- Ca₃Pt₂ [R3̄, no. 148], neutral vacant calcium site: r2SCAN change of the net moment by a vacancy 0.00 μB
- CuAlSnS₄ [Imma, no. 74]: HSE06 calculated band gap 1.46 eV
- Sc₄N₃ [R3̄m, no. 166], (011̄5) slab: r2SCAN work function 2.88 eV
- Co4Ga3Sn [R-3m]: r2SCAN (remark: the magnetic order is undecided) largest atomic moment 0.99 μB, magnetisation 0.00 T, size of the spin polarisation at Fermi level 0.00 %, lead of parallel spins over the best other order -4 meV per magnetic atom
- ilmenite cadmium titanium oxide: HSE06 calculated band gap 4.64 eV; vs measured: CdTiO3 (R-3): band gap 4.0 eV (film, 151.04 nm, UV-Vis transmission)
- Ba2In5As5 [Pnma]: r²SCAN+rVV10 shear modulus 28 GPa, Young's modulus 71 GPa
- Ti₄RuAg [P4/mmm, no. 123]: r2SCAN calculated band gap 0.00 eV
- LuZnFeO₄ [P2₁/m, no. 11]: HSE06 formation energy -2.37 eV/atom
- Cu2FeSiSe4 [I-42m]: r2SCAN net magnetic moment 0.00 μB/atom
- LiCu₄Au₃ [P4/mmm, no. 123]: r2SCAN formation energy -0.11 eV/atom
- BaPd₃Cu₂ [P6/mmm, no. 191], (101̄0) slab: r2SCAN adsorption energy of H by r2SCAN -0.59 eV, adsorption energy of S by r2SCAN -2.20 eV, adsorption energy of H less that of S by r2SCAN 1.61 eV
- Y₂GaSn [Amm2, no. 38]: r²SCAN+rVV10 surface energy of the lowest termination of the easiest face 1.19 J/m², work function of the lowest termination of the easiest face 3.86 eV